Computed values

cubic trivanadium silicide
functional: revTPSS
net moment: 0.04 μB/atom

tetragonal pentavanadium trisilicide
functional: vdW-DF2
net moment: 0.00 μB/atom

orthorhombic copper germanate (Pmma)
functional: revPBE
remark: it relaxed far from the starting structure; in its own antiferromagnetic order
net moment: 0.00 μB/atom

γ′-trinickel aluminide (Pm-3m)
functional: vdW-DF3-opt2
net moment: 0.18 μB/atom
observed: saturation moment per atom 0.0575 μB (L12)

Ca4GdO(BO3)3 (Cm)
functional: DFT-r2SCAN
remark: in its own antiferromagnetic order
net moment: 0.00 μB/atom

T′-neodymium cuprate (I4/mmm)
functional: HSE06+D3
remark: in its own antiferromagnetic order; 4f moments left out
net moment: 0.00 μB/atom

rock salt ytterbium arsenide
functional: revTPSS
net moment: 0.00 μB/atom

alpha-manganese orthosilicate
functional: RPBE
remark: in its own antiferromagnetic order
net moment: 0.00 μB/atom

FePS3 (C2/m)
functional: HSEsol
remark: in its own antiferromagnetic order
net moment: 0.00 μB/atom

cubic Fe3Al2Si3O12 (Ia-3d)
functional: r²SCAN+D3
remark: D3 may have made this false
net moment: 0.20 μB/atom

cubic europium hexaboride (EuB6) (Pm-3m)
functional: vdW-DF-cx
net moment: 0.97 μB/atom
observed: saturation moment per atom 1 μB (cubic hexaboride)

BaMnO3 (P63mc)
functional: B3LYP
remark: in its own antiferromagnetic order
net moment: 0.00 μB/atom

C15 NbCo2 (Fd-3m)
functional: DFT-PBEsol
net moment: 0.00 μB/atom

spinel mercury chromium selenide
functional: B3LYP
net moment: 0.86 μB/atom
observed: saturation moment per atom 0.771 μB (spinel, 4 K)

HfAu2 (I4/mmm)
functional: revPBE
net moment: 0.00 μB/atom

C15 HfCo2 (Fd-3m)
functional: PBE0
remark: in its own antiferromagnetic order
net moment: 0.00 μB/atom

hexagonal Mn3Sn intermetallic (P6_3/mmc)
functional: vdW-DF2
remark: in its own antiferromagnetic order
net moment: 0.00 μB/atom

spinel zinc chromite
functional: DFT (LDA)
remark: in its own antiferromagnetic order
net moment: 0.00 μB/atom

kamiokite (Fe2Mo3O8)
functional: optB88-vdW
remark: in its own antiferromagnetic order
net moment: 0.00 μB/atom

CdCl2-type manganese(II) chloride
functional: r²SCAN+D4
remark: in its own antiferromagnetic order
net moment: 0.00 μB/atom

green phase BaTm2CuO5
functional: HSEsol
remark: in its own antiferromagnetic order; 4f moments left out
net moment: 0.00 μB/atom

RbCoF3 (Pm-3m)
functional: BLYP
remark: in its own antiferromagnetic order
net moment: 0.00 μB/atom

orthorhombic iron aluminum silicide (Fe3Al2Si4) (Cmcm)
functional: DFT-HSE06
net moment: 0.00 μB/atom

rhombohedral LaIr3 intermetallic (R-3m)
functional: HSE06+D3
net moment: 0.00 μB/atom

orthorhombic Ruddlesden–Popper La4310 (Cmce)
functional: revPBE
remark: in its own antiferromagnetic order
net moment: 0.00 μB/atom

rhombohedral bismuth ferrite
functional: HSEsol
remark: in its own antiferromagnetic order
net moment: 0.00 μB/atom
observed: BiFeO3 (perovskite): saturation moment per atom 0.01 μB (in a saturating field, 5 K, weak ferromagnetism of canted antiferromagnet, epitaxial film, SQUID magnetometry)

C14 GdRu2
functional: vdW-DF-cx
net moment: 2.28 μB/atom
observed: saturation moment per atom 2.1 μB (MgZn2 type, 0 K)

KEuPSe4 (P21/m)
functional: DFT-r2SCAN
net moment: 1.00 μB/atom

GdPt (Pnma)
functional: rev-vdW-DF2
net moment: 3.56 μB/atom
observed: net moment 3.35 μB/atom (at 4.2 K, from the spontaneous magnetisation)

rhombohedral sodium ytterbium sulfide (NaYbS2) (R-3m)
functional: DFT-PBE
remark: in its own antiferromagnetic order
net moment: 0.00 μB/atom
observed: saturation moment per atom 0.4 μB (in a saturating field, in the basal plane, high-field magnetization)

Heusler Co2FeSi
functional: r²SCAN+D3
net moment: 1.49 μB/atom
observed: saturation moment per atom 1.5 μB (Heusler L2_1, low temperature magnetometry)

red bronze KMo3O9
functional: AM05
net moment: 0.00 μB/atom